{"formula": "monoclinic Mg4ZrTiO8", "sg": "C2/m", "case": "neutral V_O defect (next to 3 Mg and 1 Ti), 28-atom simulation cell, with respect to the elemental phases", "xc": "SevenNet-l3i5 (machine-learned potential)", "defect formation energy [eV]": 6.11}
{"formula": "CoNiSi2", "sg": "Pmn21", "case": "under -1.5% of biaxial strain in the (100) plane (on the ordered crystal's own axes)", "xc": "PBEsol", "D(E) averaged from about 0.4 eV below to about 0.4 eV above E_F [states/eV per atom]": 0.321}
{"formula": "tetragonal PdNiSi2 (110)", "sg": "P4mm", "case": "6.8 Å thick", "xc": "PBEsol", "surface energy σ [J/m²]": 1.07}
{"formula": "hexagonal PdNi", "sg": "P-6m2", "xc": "r2SCAN", "magnetic moment per atom [μB/atom]": 0.60}
{"formula": "orthorhombic Mo2S3Se", "sg": "Pmm2", "case": "neutral Se_i defect, 24 atoms/cell", "xc": "TPSS", "calculated maximum gap around the Fermi energy [eV]": 0.280, "calculated electronic gap between occupied and empty levels [eV]": 0.280, "lab value": "Mo2S3Se (alloy, P63/mmc): optical gap 1.79 eV (1 layer, photoluminescence)"}
{"formula": "corundum-type In2O3", "sg": "R-3c", "case": "(0001) surface, 9.8 Å film", "xc": "CHGNet 0.3.0 (machine-learned potential)", "surface energy σ [J/m²]": 0.76}
{"formula": "HfZrO4", "sg": "Pc", "case": "neutral Hf interstitial, 24-atom cell, from the pure elements", "xc": "SevenNet-l3i5 (machine-learned potential)", "defect formation energy [eV]": 4.52}
{"formula": "orthorhombic barium titanate", "case": "Ni_Ti defect, doped with 25% nickel and biaxially strained by +1% in the (001) plane", "xc": "HSE06", "calculated electronic gap between occupied and empty levels [eV]": 1.408}
{"formula": "HfZr2CN2", "sg": "P-3m1", "case": "Si substituting for C, 1 in 4", "xc": "PBEsol", "D(E) averaged from about 0.4 eV below to about 0.4 eV above E_F [states/eV per atom]": 0.303}
{"formula": "monoclinic In4GaP5", "sg": "Cm", "case": "neutral V_In defect (site 4 of 4), 30 atoms/cell", "xc": "LDA", "largest atomic spin magnetic moment [μB]": 0.241}
{"formula": "rhombohedral BiSbSTe2", "sg": "R3m", "xc": "r²SCAN+rVV10", "calculated smallest direct gap [eV]": 0.422}
{"formula": "monoclinic NbVO5 (010)", "sg": "Cm", "case": "3.7 Å thick", "xc": "LDA", "ionization potential (IP) [eV]": 7.20}